Computed values

FeIr3 [No. 194] was studied in AM05 (remark: not the ground state), where its net spin moment equals 0.70 μB/atom.
Within r2SCAN, CoCu5 [No. 123] (lattice fixed to that of CoPt5) is found to have a net spin moment of 0.35 μB/atom.
1T-VSe2 (+1.6% (0001) biaxial strain, out-of-plane dimension fixed) was studied in r2SCAN+D3(BJ), where its net spin moment equals 0.36 μB/atom.
Within r2SCAN, LaMnNbO6 [No. 149] is found to have a net spin moment of 0.33 μB/atom.
CrS [No. 194] was studied in BEEF-vdW (remark: not the ground state), where its net spin moment equals 1.85 μB/atom.
CaCo2P2 [No. 139] was studied in LDA, where its net spin moment equals 0.20 μB/atom.
CrSb2 [No. 140] was studied in SCAN, where its net spin moment equals 1.07 μB/atom. As measured, it has a saturation moment per atom of 0.4 μB (saturation moment).
Sr2Cr3As2O2 [No. 119] (at 4 gigapascals) was studied in LDA+U, where its net spin moment equals 0.35 μB/atom.
Within LDA+SOC, L12 MnPt3 is found to have a net spin moment of 1.02 μB/atom. Experimentally, it has a saturation moment per atom of 1.01 μB (Cu3Au type, 0 K, ordered state).
VPt3 [Pm-3m] (+2% uniaxial strain along [111]) was studied in PBEsol (remark: doubtful), where its net spin moment equals 0.31 μB/atom. As measured, unstrained VPt3 (Pm-3m) has a saturation moment per atom of 0.025 μB (4.2 K, high-field magnetization to 150 kOe).
Within LDA, CuAg3Br4Cl4 [No. 12] is found to have a net spin moment of 0.00 μB/atom.
Within LDA, ZrVI6 [P-31m] (at 8 GPa) (remark: not the ground state) is found to have a net spin moment of 0.22 μB/atom.
Within r2SCAN, TiAg3 [No. 139] is found to have a net spin moment of 0.26 μB/atom.
Within WC, LaBiFeAlO6 [No. 146] (remark: not the ground state) is found to have a net spin moment of 0.50 μB/atom.
Within PBEsol, BaSrCrTaO6 [F-43m] (remark: not the ground state) is found to have a net spin moment of 0.30 μB/atom.
Mn6ZnGaSn4 [No. 191] was studied in optB86b-vdW, where its net spin moment equals 1.14 μB/atom.